Simulation summary

Cu2Cr in #62 by MACE-MPA-0 (machine-learned potential) (remark: not the ground state) → atomic volume 12.9 A^3/atom
Ba3Te2O9 in #166 by r²SCAN → atomic volume 14.5 A^3/atom [expt.: Ba3Te2O9 (P63/mmc): volume = 15.19 Å³/atom (diffraction)]
Al5Ni3IrRu in #99 by r²SCAN → atomic volume 12.4 A^3/atom
CuTlO2 in #194, biaxially strained by +3% in the (0001) plane by r²SCAN → atomic volume 15.9 A^3/atom
GaHg2RbTe4 in #23 by r²SCAN → atomic volume 38.0 A^3/atom
AuSrS2 in #166 by LDA (remark: doubtful: the cell's symmetry or starting geometry may have kept it from a lower structure) → atomic volume 31.2 A^3/atom
YCaPTe in #160 by LDA → atomic volume 25.6 A^3/atom
As3N5 in #15, under an applied pressure of 10 GPa by PET-OMAD-S+D3(BJ) (machine-learned potential) → atomic volume 12.1 A^3/atom
MoW2Se6 in #187, under an applied pressure of 1 GPa by HSE06+D3 → atomic volume 20.2 A^3/atom
Al4NiLa2Si2 in #139 by MACE-MPA-0 (machine-learned potential) → atomic volume 19.9 A^3/atom
Pt7Co in #225, biaxially strained by -1% in the (001) plane by LDA → atomic volume 14.2 A^3/atom
Hg3MgSe3Te in #156 by PBEsol → atomic volume 29.7 A^3/atom
Cd4BeSe5 in #82 by PBEsol → atomic volume 25.3 A^3/atom
C26H18N4Ni in #36 by LDA → atomic volume 8.5 A^3/atom [expt.: volume = 9.38 Å³/atom (150 K, diffraction)]
CsInZnSe2 in Cmme by PBEsol → atomic volume 32.7 A^3/atom
Cr2Nb2VN5 in #44 by MACE-MPA-0 (machine-learned potential) → atomic volume 9.5 A^3/atom
VRuPd2 in P4/mmm by TM → atomic volume 13.9 A^3/atom
AlPtMnNb in #216 by r2SCAN+rVV10 → atomic volume 15.4 A^3/atom
Rh5Y2P2 in #123 by PET-OMat-S (machine-learned potential) → atomic volume 16.3 A^3/atom
CuBa2Cl6 in #139 by SevenNet-0 (machine-learned potential) → atomic volume 25.7 A^3/atom
GaNiPt2 in #123 by WC → atomic volume 13.7 A^3/atom
SnGaPt2 in #43 by SOGGA → atomic volume 17.9 A^3/atom
Cd2Zr5C3 in #166 by r²SCAN → atomic volume 17.3 A^3/atom
layered hexagonal MoMgN2 by PBEsol → atomic volume 9.5 A^3/atom [expt.: volume = 9.68 Å³/atom (298 K, diffraction)]